Compound; Space group; System; Theory; Remark; Volume [Å³/atom]; measured
YAgSTe; Pmm2; -2% biaxial strain parallel to (001); DFT (PBEsol); -; 24.0; -
TaNb₂N₃; Pmn2₁; -0.8% biaxial strain parallel to (001); PET-OMAD-S (machine-learned potential); -; 10.5; -
SrDy₂MnO₅; P4/mbm; -; PBE+U; -; 13.4; -
RuIr₃Ni₂Si₃; P3m1; -3% uniaxial strain parallel to [0001]; DFT (PBEsol); -; 13.9; -
zinc-blende hafnium(IV) carbide; -; -; DFT (PBEsol); doubtful; 15.8; -
Ta3NbO10; Pm; +0.8% biaxial strain in the (001) plane; PET-MAD-S 1.6 (machine-learned potential); -; 14.0; -
YMn3Nb3Ge6; P6mm; -; MACE-MPA-0 (machine-learned potential); -; 17.3; -
dialuminum triselenide; R3; +0.75% biaxial strain parallel to (0001); DFT (r2SCAN); -; 25.3; unstrained Al2Se3 (Cc): volume 24.63 Å³/atom (diffraction)
Zr2SbSi3; C2/m; -; PET-OMat-S (machine-learned potential); -; 18.6; -
Al2B2As3P; P-6m2; -; DFT (LDA); -; 16.9; -
alpha-trimagnesium dibismuthide; P3̄m1; -; PET-OMat-S (machine-learned potential); -; 28.7; -
AuCu3-type ScIn₃; -; -; DFT (r2SCAN); -; 22.5; volume 22.18 Å³/atom (diffraction)
Ba₂CuWO₆; P4/mmm; ordered, space group P4/mmm, 67% unlike pairs; DFT (PBEsol); -; 13.4; Ba2CuWO6 (I4/m): volume 13.37 Å³/atom (diffraction)
Ti₂V₂Si₃Ge; Pm; -2.4% uniaxial strain parallel to [100]; MACE-MPA-0 (machine-learned potential); -; 14.0; -
high cristobalite (silicon(IV) oxide); -; P = 1.5 GPa; PET-OMat-S (machine-learned potential); -; 17.1; SiO2 (Fd-3m) at ambient pressure: volume 15.04 Å³/atom (diffraction)
BaBrI; F4̄3m; P = 4 GPa; optB88-vdW; -; 38.8; -
cubic lead(II) titanate; -; -; optB88-vdW; -; 12.4; PbTiO3 (P4mm): volume 12.62 Å³/atom (298 K, diffraction)
MnFeCo3Ni3; P4mm; -; r2SCAN+rVV10; -; 11.1; -
B2 nickel monoaluminide; Pm3̄m; P = 5 GPa; DFT (LDA); -; 11.1; NiAl (Pm-3m) at ambient pressure: volume 11.96 Å³/atom (diffraction)
KLaSi₄; Pmmm; +1% biaxial strain parallel to (100); DFT (PBE); -; 23.3; -
NdAlGe; I4₁md; -; PET-OMat-S (machine-learned potential); -; 22.5; -
ordered WS₁.₅Se₀.₅; P6̄m2; ordered, space group P6̄m2, 15% unlike pairs; PET-OMat-S+D3(BJ) (machine-learned potential); -; 18.2; -
GeSi₂; P3m1; -1.6% biaxial strain parallel to (112̄0); Tersoff (force field); -; 20.4; -
ScInO₃; R3c; P = 9 GPa; MACE-MPA-0+D3(BJ) (machine-learned potential); -; 11.8; -